Computed values

DFT-PBEsol run on CoNi2Ga (P4/mmm), -3% biaxial strain in the (001) plane finished: density of states within about 0.2 eV of the Fermi level = 1.069 states/eV per atom, mean Fermi velocity = 2.203 10⁵ m/s, spin polarisation near the Fermi level = -48.72 %, largest spin moment on one atom = 1.059 μB, energy relative to the unstrained cell = 16.04 meV/atom, mean in-plane stress, positive in tension = -8.384 GPa
DFT-PBEsol run on perovskite F3KZn (#221) (remark: without LO-TO splitting) finished: top optical phonon = 422 cm-1; vs experimental value: highest zone-centre phonon = 408 cm⁻¹ (at room temperature, by infrared reflectivity, on a single crystal)
optPBE-vdW run on BaCaCoMnO5 (#139), uniaxial strain ∥ [001]: +1% finished: net moment = 0.5 μB/atom
DFT-r2SCAN run on AlCuPt2 (#10) finished: volume = 14 Å³/atom
DFT-HSE06 run on Ba2MnNPt (#123), P = 4 GPa finished: net moment = 0.0 μB/atom
MS2 run on CaO3Zn2 (#71) (remark: doubtful: it includes the strain energy of another functional's geometry) finished: energy of formation = -1.9 eV/atom
DFT-PBEsol run on Br2ClHNa4 (#10) finished: volume = 23 Å³/atom
PET-OMat-S (machine-learned potential) run on CoRu4V5 (#123), biaxially strained by -1.5% in the (001) plane finished: energy relative to the unstrained cell = 3.603 meV/atom, mean in-plane stress, positive in tension = -2.824 GPa
HSE06+D3(BJ) run on C5H8BrIN2OS (#2) finished: volume = 13 Å³/atom; vs experimental value: volume = 13.41 Å³/atom (294 K, diffraction)
rVV10 run on C7H7ClO4 (P-1), at 0.5 GPa finished: lowest optical phonon at the zone centre (negative if imaginary) = 44.44 cm⁻¹
DFT-HSE06 run on Li2O8Ti3Zn (#198), biaxially strained by -1.6% in the (001) plane finished: calculated band gap = 4.9 eV
BEEF-vdW run on MoSe6V2 (#1), chemically ordered, P1 (remark: doubtful: it includes the strain energy of another functional's geometry) finished: energy of formation = -0.6 eV/atom
MACE-MPA-0 (machine-learned potential) run on D022 VAl3 (I4/mmm) finished: volume = 14 Å³/atom
DFT-PBEsol run on Ir2SSeSn2 (#7) (remark: doubtful) finished: hole mass (harmonic mean over directions) = 0.342 m_e
HISS run on Al9In3N2 (#164), lattice fixed to that of Sc9In3N2 finished: density of states within about 0.4 eV of the Fermi level = 0.302 states/eV per atom
DFT (LDA) run on Al4As5Ga2P (#156) finished: energy of formation = -0.4 eV/atom
rev-vdW-DF2 run on Ga3SbSe2Te4 (#6) finished: onset of strong absorption (10 per μm) = 0.895 eV, reflectance at 589 nm = 49.74 %, refractive index at 589 nm = 4.617, refractive index at 193 nm = 1.288, extinction coefficient at 193 nm = 2.055
rev-vdW-DF2 run on SnCdSeTe (P21/m) finished: volume = 29 Å³/atom
MACE-MPA-0 (machine-learned potential) run on Hf3Ni2Pd (#123) finished: energy of formation = -0.5 eV/atom
revTPSS run on GaPd5 (#59) finished: density of states within about 0.4 eV of the Fermi level = 0.921 states/eV per atom
r2SCAN+D3(BJ) run on N (#20), P = 1.5 GPa finished: calculated band gap = 7.3 eV; vs experimental value: N2 (Pa-3): optical gap = 8.5 eV (film, 6 K, VUV absorption)
MACE-MPA-0 (machine-learned potential) run on CuIrZn6 (#25) finished: shear modulus (Hill average) = 38.12 GPa, Young's modulus (Hill average) = 102.3 GPa, Poisson's ratio (Hill average) = 0.342, longitudinal speed of sound in a polycrystal = 4.054 km/s, transverse speed of sound in a polycrystal = 1.988 km/s, elastic Debye temperature = 276.1 K
MACE-MPA-0 (machine-learned potential) run on B4Mn (#58), uniaxial strain ∥ [001]: -1.5% finished: energy relative to the unstrained cell = 1.518 meV/atom, uniaxial stress, positive in tension = -4.464 GPa
r2SCANh run on CsPdRbSe2 (#44) (remark: doubtful: it includes the strain energy of another functional's geometry) finished: energy relative to the C2/m order with 71% unlike pairs = 0.827 meV/atom